Simulation summary

PBEsol gives MnPdGe (P-62m) a cell parameter a of 7.032 angstrom and a cell length c of 2.985 angstrom. Experiment gives MnPdGe (P-62m) a = 6.645 Å.
r2SCAN gives IrSb3 (Im-3) a cell parameter a of 9.328 angstrom. When IrSb3 (Im-3) is measured, a = 9.253 Å.
r2SCAN predicts that a germanium substitutional on arsenic (next to 3 Ga and 3 Ti) in Ti2GaAs3 (P-6m2) (1 in 12) has a cell parameter a of 3.763 angstrom, a cell length c of 8.985 angstrom, a mean distance between the dopant and its 6 nearest neighbours of 2.549 angstrom and a volume change per atom of -5.493 %.
PBEsol predicts that HfMoAs2 (Imm2) has a cell parameter a of 3.342 angstrom, a b of 3.532 angstrom, a cell length c of 11.74 angstrom, a density ρ of 10.17 g cm⁻³, a mean nearest-neighbor separation of 2.574 angstrom and a shortest interatomic contact of 2.522 angstrom.
PBE+D3(BJ) gives ordered Hf0.6Zr0.4S2 (C2/m) a cell parameter a of 31.28 angstrom, a b of 3.614 angstrom, a cell length c of 5.739 angstrom, a density ρ of 5.317 g cm⁻³, a mean nearest-neighbor separation of 2.538 angstrom and an angle β between the conventional lattice vectors a and c of 90.02 °.
LDA gives MgZn2O3 (Cm) a cell parameter a of 16.68 angstrom, a b of 3.222 angstrom and a cell length c of 5.116 angstrom.
PBE predicts that cubic gallium(III) arsenide has a cell parameter a of 5.768 angstrom, a density ρ of 5.008 g cm⁻³, a mean nearest-neighbor separation of 2.497 angstrom and a shortest interatomic contact of 2.497 angstrom. As measured, it has a = 5.65 Å (zincblende, 298 K) and a density of 5318 kg/m³ (sphalerite).
PBEsol gives a freestanding sheet of ScSbSe2Te a cell parameter a of 3.984 angstrom, a mean nearest-neighbor separation of 2.790 angstrom, a thickness excluding van der Waals radii of 6.708 angstrom and an average distance between Te and its 3 nearest neighbours of 2.805 angstrom.
PBE+D3(BJ) gives a tin substitutional on titanium in beta-titanium(III) bromide (1 in 6) a cell parameter a of 6.617 angstrom, a cell length c of 6.302 angstrom, a mean distance between the dopant and its 6 nearest neighbours of 2.902 angstrom and a volume change per atom of 9.077 %.
PBE+D3(BJ) gives an arsenic substitutional on sulfur (next to 3 Mo) in TaMoS2Te2 (P3m1) (1 in 8) (remark: doubtful: the cell may not be fully relaxed) a cell parameter a of 3.410 angstrom, a cell length c of 12.71 angstrom and a volume change per atom of 0.580 %.
PBEsol gives a (110)-oriented slab of HfCd (about 9 Å thick ({100} on the underlying cubic axes)) a cell parameter a of 4.277 angstrom, a b of 9.041 angstrom, a mean nearest-neighbor separation of 2.966 angstrom and a thickness excluding van der Waals radii of 6.299 angstrom.
PBE+D3(BJ) gives InGa3Se4 (P3m1) a cell parameter a of 3.835 angstrom and a cell length c of 16.18 angstrom.